NaScTe2 (R-3m): calculated and measured properties

Band gap
- calculated, DFT (PBEsol): 0.53 eV
- calculated, GW (G0W0@HSE06): 1.91 eV
- calculated, GAM: 0.84 eV
- calculated, DD-r2SCANH with spin-orbit coupling: 1.36 eV
- calculated, r2SCAN+rVV10: 0.95 eV
- calculated, DFT (PBE): 0.69 eV
- calculated, HSE06 hybrid DFT: 1.44 eV
- calculated, G0W0 with spin-orbit coupling: 1.65 eV
- calculated, DFT-LDA: 0.39 eV
- calculated, HSE12: 1.69 eV
- calculated, r2SCAN meta-GGA: 1.01 eV
- calculated, OFR2: 0.83 eV
- calculated, LDA+U+SOC: 0.17 eV
- calculated, LAK: 1.21 eV
- measured: 1.2 eV (powder, optical absorption)